First-principles data

Calculations on Ni5S8 in C2/m with r²SCAN+rVV10 (remark: doubtful: it includes the strain energy of another functional's geometry) yield a formation energy of -0.45 eV per atom.

Calculations on VFe5C2 in P21 with DFT-r2SCAN (remark: doubtful) yield a formation energy of 0.03 eV per atom.

Calculations on Ta4Re3Ir in Pmmm with DFT-HSE06 yield a formation energy of -0.56 eV per atom.

Calculations on Ti₄IrCo in P4/mmm with BLYP (remark: doubtful: it includes the strain energy of another functional's geometry) yield a formation energy of -0.52 eV per atom.

With vdW-DF-cx, we obtain for Cs₂HfBr₄ClI in I4mm a formation energy of -2.08 eV per atom.

Calculations on CdSnO3 in Pnma with DFT-PBEsol yield a formation energy of -1.51 eV per atom.

Calculations on Na3Cu3P2Se8 in P1 with PET-OMat-S+D3(BJ) (machine-learned potential) yield a formation energy of -0.39 eV per atom.

Calculations on Ta2NbIn2Se6 in R32 with DFT-r2SCAN yield a formation energy of -0.82 eV per atom.

Experiment gives PtO2 (phase not stated) a formation enthalpy of -134 kJ/mol (298 K). With SevenNet-0 (machine-learned potential), we obtain for β-PtO₂ a formation energy of -0.49 eV per atom.

Calculations on Zn₄Te₃Se in R-3m with r²SCAN+D3(BJ) yield a formation energy of -0.48 eV per atom.

With vdW-DF-cx, we obtain for BaAu2F12 in P-4m2 a formation energy of -1.63 eV per atom.

Calculations on SnV₂S₆ in C2/m with PET-OMat-S (machine-learned potential) (remark: doubtful: it includes the strain energy of another functional's geometry) yield a formation energy of -0.63 eV per atom.

With WC, we obtain for MgTaVO6 in Cm (remark: doubtful: it includes the strain energy of another functional's geometry) a formation energy of -2.65 eV per atom.

With DFT-HSE06, we obtain for La₄In₂O in I4/mmm (remark: doubtful: it includes the strain energy of another functional's geometry) a formation energy of -1.19 eV per atom.

Calculations on HfNbCoSi₂ in C2/m with r²SCAN+rVV10 yield a formation energy of -0.77 eV per atom.

Calculations on ScMnFe₄ in F-43m with SCAN+rVV10 yield a formation energy of -0.03 eV per atom.

Calculations on Ti₄Mo₂CoNi in I4/mmm with LAK (remark: doubtful: it includes the strain energy of another functional's geometry) yield a formation energy of -0.13 eV per atom.

Calculations on Al4SnGeTe2 in I-4 with DFT-HSE06 yield a formation energy of -0.23 eV per atom.

Calculations on Y₂NiGe₃ in P6/mmm with MACE-MPA-0 (machine-learned potential) yield a formation energy of -0.76 eV per atom.

Calculations on Y3Co2Sn3 in C2/m with DFT-HSE06 (remark: doubtful: it includes the strain energy of another functional's geometry) yield a formation energy of -0.42 eV per atom.

Calculations on beta-OsP₄ in P-1 with r²SCAN+rVV10 (remark: doubtful: it includes the strain energy of another functional's geometry) yield a formation energy of -0.48 eV per atom.

With PET-MAD-S 1.6 (machine-learned potential), we obtain for Nb5Se2 in I4/mmm (remark: doubtful: it includes the strain energy of another functional's geometry) a formation energy of -0.52 eV per atom.

Calculations on Ag₃Hg₂In₃Te₈ in P-4 with rMS-RPBEl (remark: doubtful: it includes the strain energy of another functional's geometry) yield a formation energy of -0.27 eV per atom.

Experiment gives TaPd3 (I4/mmm) a formation enthalpy of -144.4 kJ/mol, or -0.3742 eV/atom (direct synthesis calorimetry at 1473 K). Calculations on TaPd₃ in Pmmn with optB88-vdW (remark: doubtful: it includes the strain energy of another functional's geometry) yield a formation energy of -0.46 eV per atom.

Calculations on NpCu2Ge2 in I4/mmm with DFT-PBEsol yield a formation energy of -0.13 eV per atom.

Calculations on NbCrB₈ in C2/m with SOGGA11 yield a formation energy of -0.17 eV per atom.

Calculations on a freestanding sheet of WSnS₄ in Cm (1 layer) with DFT-HSE06 (remark: doubtful: it includes the strain energy of another functional's geometry) yield a formation energy of -0.28 eV per atom.

With r²SCAN+D3(BJ), we obtain for Y₄SeS₂ in R-3m a formation energy of -1.98 eV per atom.

Calculations on NiCu₂Sn₄ in R-3m with DFT-r2SCAN yield a formation energy of 0.00 eV per atom.

With DFT-r2SCAN, we obtain for chalcopyrite CuAlSe₂ a formation energy of -0.76 eV per atom.

Calculations on Te₂Se in R3m with r²SCAN+D4 yield a formation energy of 0.05 eV per atom.

Calculations on Cu₂TiSeTe₂ in Cmc2₁ with DFT-PBEsol yield a formation energy of -0.39 eV per atom.